GaCuIrTi [F-43m] was studied in MS0, where its cell volume per atom equals 13.8 Å3/atom.

Mo$_{2}$TiSi$_{2}$C$_{5}$ [P3m1] was studied in HSE06, where its cell volume per atom equals 11.7 Å3/atom.

Within HSE06, AlNbTi$_{2}$C$_{2}$ [P6$_{3}$mc] is found to have a cell volume per atom of 12.7 Å3/atom.

Pt$_{8}$Ta [I4/mmm] (+0.8% strain applied along the [100] axis) was studied in PBEsol, where its cell volume per atom equals 15.2 Å3/atom.

Within r2SCAN+D3(BJ), SnTi$_{2}$ZrS$_{8}$ [P2/m] (biaxially strained by -0.75% in the (001) plane) is found to have a cell volume per atom of 20.9 Å3/atom.

GaAgScLi [I-4m2] was studied in r2SCAN-L, where its cell volume per atom equals 16.6 Å3/atom.

ordered Y$_{2}$Se$_{0.5}$S$_{2.5}$ [P-1] was studied in PET-OMat-S (machine-learned potential), where its cell volume per atom equals 26.6 Å3/atom.

Within HSE06, BaTiS$_{3}$ (barium titanium trisulfide) [R-3c] is found to have a cell volume per atom of 22.1 Å3/atom. In the lab, BaTiS3 (P63/mmc) shows a volume of 22.92 Å³/atom (diffraction).

CrCaOTe [Pmn2$_{1}$] was studied in r2SCAN (remark: doubtful), where its cell volume per atom equals 21.3 Å3/atom.

Within HISS+SOC, K$_{2}$PbCl$_{6}$ (potassium hexachloroplumbate(IV)) [P-3m1] is found to have a cell volume per atom of 30.6 Å3/atom.

Within PBEsol, Be$_{2}$Si$_{2}$P$_{3}$Bi [C2] is found to have a cell volume per atom of 18.6 Å3/atom.

Ba$_{3}$Se$_{2}$Te [P-3m1] was studied in LDA, where its cell volume per atom equals 36.3 Å3/atom.

Within rVV10, ordered WTiS$_{3.5}$Se$_{0.5}$ [P3m1] is found to have a cell volume per atom of 19.5 Å3/atom.

Within r2SCAN, TiGeO4 [Cmmm] is found to have a cell volume per atom of 9.9 Å3/atom.

Cs$_{2}$SeI$_{4}$ [I4/mmm] (biaxially strained by +3% in the (001) plane) was studied in LDA, where its cell volume per atom equals 46.9 Å3/atom.

Within HSE06, K2NiF4-type ZrBa$_{2}$O$_{4}$ (biaxially strained by -1.5% in the (001) plane) is found to have a cell volume per atom of 16.5 Å3/atom. Measurements on unstrained ZrBa2O4 (I4/mmm) find a volume of 17.16 Å³/atom (diffraction).